Simulation summary

According to DD-RSH-CAM, BaCdOPo (P63mc) (remark: doubtful: the k-mesh, or the interpolation on it, may be too coarse) has a computed smallest direct gap of 1.595 eV.

According to HSE06+D3(BJ), TiSn2S3Se3 (P3m1) has a computed smallest direct gap of 1.147 eV.

At the LDA level, Zn8SeTe7 (P3m1) (-2% biaxial strain in the (10-10) plane) shows a computed smallest direct gap of 0.717 eV.

According to HSE06, Ba2ScO3F (P4/nmm) (constrained to the Ba2YO3F lattice) has a computed smallest direct gap of 5.410 eV.

At the HSE06 level, PbSnSeTe (R-3m) shows a computed smallest direct gap of 0.317 eV.

At the r2SCAN+SOC level, Na2SrPbCl6 (R3) (constrained to the Na2SrPbBr6 lattice) shows a computed smallest direct gap of 3.990 eV.

At the HSE06+D3(BJ) level, 2H-SnS2 (P-3m1) (+1.5% shear strain between [1-100] and [0001]) shows a computed smallest direct gap of 2.852 eV, an energy relative to the unstrained cell of 0.200 meV/atom and a shear stress of 0.197 GPa. Experimentally, unstrained SnS2 (P-3m1) has a smallest direct gap of 2.88 eV (optical measurement).

According to LDA, Sb2SO6 (C2/c) (remark: doubtful: it relaxed to a cell whose proportions differ from the given one's by over 8%) has a computed smallest direct gap of 2.739 eV.

According to HSEsol, CaCu2SiTe4 (I-42m) has a computed smallest direct gap of 2.246 eV and a hole mass (harmonic mean over directions) of 0.461 m_e.

At the HSE06 level, Ba4BiAsO8 (Cmmm) (uniaxially strained by +1.5% along [100]) shows a computed smallest direct gap of 3.047 eV, an energy relative to the unstrained cell of 1.451 meV/atom and a uniaxial stress, positive in tension of 1.854 GPa.

According to evGW@r2SCAN, Sr4SbCl5 (Immm) (constrained to the Ba4SbCl5 lattice) has a computed smallest direct gap of 3.539 eV.

At the HSE06+D3(BJ) level, HfSe3 (P21/m) (+0.75% shear, axes [100] and [010]) shows a computed smallest direct gap of 1.017 eV, an energy relative to the unstrained cell of 0.136 meV/atom and a shear stress of 0.267 GPa.

At the r2SCANh+SOC level, Mg2Zn3S2Te3 (R3m) shows a computed smallest direct gap of 1.391 eV.

At the M06-SX level, MgCdSSe (P3m1) (P = 3 GPa) shows a computed smallest direct gap of 2.442 eV.

At the HSE06 level, PoGa2S4 (I4/m) (+3.6% biaxial strain in (001), no Poisson relaxation) shows a computed smallest direct gap of 2.738 eV.

At the HSE06 level, Ba2YAsO6 (Fm-3m) shows a computed smallest direct gap of 5.399 eV.

According to DD-r2SCANH+SOC, RbLiCl2 (P4/nmm) (+2.4% uniaxial strain along [001]) has a computed smallest direct gap of 8.605 eV.

According to HSE06, Hf2NbIrO8 (Cmm2) has a computed smallest direct gap of 2.103 eV.

According to TM, Cs2TeCl4I2 (I4/mmm) has a computed smallest direct gap of 1.983 eV.

At the r²SCAN level, Sr2CdO3 (I4/mmm) (P = 4 GPa) shows a computed smallest direct gap of 2.456 eV.

At the HSE06 level, La6Cu2SiGeSe14 (P3) (-1.2% uniaxial strain along [1-100]) shows a computed smallest direct gap of 2.462 eV, an energy relative to the unstrained cell of 0.915 meV/atom and a uniaxial stress, positive in tension of -0.912 GPa.

According to Hartree-Fock, In3GaSe2S2 (R3m) (at 1.5 GPa) has a computed smallest direct gap of 7.360 eV.

At the HSE06 level, Cd3Mg2Se5 (R3m) shows a computed smallest direct gap of 1.938 eV.

According to LDA, zinc-blende MgSe (F-43m) has a computed smallest direct gap of 2.541 eV. In experiments on it, the band gap is 4.0 eV (zincblende).